First-principles data

Ruddlesden-Popper Sr2HfO4 [No. 139] was studied in PBEsol (remark: without LO-TO splitting), where its top zone-centre optical mode equals 624 cm⁻¹.

Within r2SCAN, YSc2InAs4 [No. 139] (remark: without LO-TO splitting) is found to have a top zone-centre optical mode of 231 cm⁻¹.

In the lab, unstrained GaP (zinc blende, F-43m) shows a highest zone-centre phonon of 367 cm⁻¹ (Raman spectroscopy). Within PBE, gallium monophosphide (at the lattice parameters of AlP) (remark: without LO-TO splitting) is found to have a top zone-centre optical mode of 343 cm⁻¹.

Within PET-OMat-S (machine-learned potential), AsGa2AlN4 [No. 111] (remark: without LO-TO splitting) is found to have a top zone-centre optical mode of 616 cm⁻¹.

Hf3ZrNb2N6 [P3m1] was studied in PET-OMat-S (machine-learned potential) (remark: without LO-TO splitting), where its top zone-centre optical mode equals 538 cm⁻¹.

Within SevenNet-l3i5 (machine-learned potential), Tl3NSe3 [No. 160] (remark: without LO-TO splitting) is found to have a top zone-centre optical mode of 364 cm⁻¹.

Within SevenNet-l3i5 (machine-learned potential), Sr2CaRu3O9 [No. 123] (remark: without LO-TO splitting) is found to have a top zone-centre optical mode of 643 cm⁻¹.

Mg2Cd2S3Se [No. 65] ((010)-plane biaxial strain: +2%, cell clamped out of plane) was studied in PET-OMAD-S (machine-learned potential) (remark: without LO-TO splitting), where its top zone-centre optical mode equals 270 cm⁻¹.

Sn2SSe [R-3m] (on the lattice of Pb2SSe) was studied in r2SCAN+rVV10 (remark: without LO-TO splitting), where its top zone-centre optical mode equals 167 cm⁻¹.

Within r2SCAN, caesium cadmium fluoride [No. 221] (at the lattice parameters of CsMgF3) (remark: without LO-TO splitting) is found to have a top zone-centre optical mode of 587 cm⁻¹.

InAlO3 [No. 161] ((0001) in-plane biaxial strain of +2.25%) was studied in PBE (remark: without LO-TO splitting), where its top zone-centre optical mode equals 626 cm⁻¹.

Na3Cl2I [No. 164] ((0001) in-plane biaxial strain of +2.4%) was studied in PET-MAD-S 1.6 (machine-learned potential) (remark: without LO-TO splitting), where its top zone-centre optical mode equals 206 cm⁻¹.